DFT results

formula  space group  system  observed  method  remark  result
HfSi₅Ge₆  No. 5  -  -  SevenNet-l3i5 (machine-learned potential)  -  shear modulus (Hill average) 20.57 GPa; Young's modulus (Hill average) 56.44 GPa; Poisson's ratio (Hill average) 0.372; longitudinal speed of sound in a polycrystal 4.684 km/s; transverse speed of sound in a polycrystal 2.116 km/s; elastic Debye temperature 250.8 K
BaPbSn2O6  Amm2  -  -  vdW-DF  -  volume 15 Å³ per atom
Nb₂SiC  No. 123  -  -  r2SCAN  -  density of states within about 0.2 eV of the Fermi level 0.498 states/eV per atom; mean Fermi velocity 6.077 10⁵ m/s
CrAgP₂Se₆  -  2D slab, +3.6% uniaxial strain in its plane, at right angles to a shortest lattice vector, other dimensions held  -  LDA  -  largest spin moment on one atom 3.203 μB
Pb₂GeSn  No. 156  -  -  PBE  -  density of states within about 0.2 eV of the Fermi level 0.600 states/eV per atom
WHfLi₂O₆  No. 146  +3% shear strain between [0001] and [1-100]  -  PBE  -  mean distance to the nearest neighbour 1.955 Å; shortest distance from O to its first shell of neighbours 1.874 Å; longest distance from O to its first shell of neighbours 2.422 Å
Al2AsSb  P-4m2  -  -  PBEsol  without LO-TO splitting  top optical phonon 356 cm⁻¹
alpha-MoSi₂  No. 139  at 8 GPa  MoSi2 (I4/mmm) at ambient pressure: volume 13.42 Å³/atom (diffraction)  PET-OMat-S (machine-learned potential)  -  volume 13 Å³ per atom
WTiCN  No. 8  on the lattice of TiNbCN  -  PBE  -  density of states within about 0.4 eV of the Fermi level 0.416 states/eV per atom
Zn₂GaNi  No. 123  -  -  PET-OMat-S (machine-learned potential)  without LO-TO splitting  top optical phonon 218 cm⁻¹
GaRbF₄  No. 119  -  -  LDA  -  energy of formation -2.8 eV per atom
NiCoHfSi₂  No. 119  -  -  PBEsol  -  net moment 0.1 μB per atom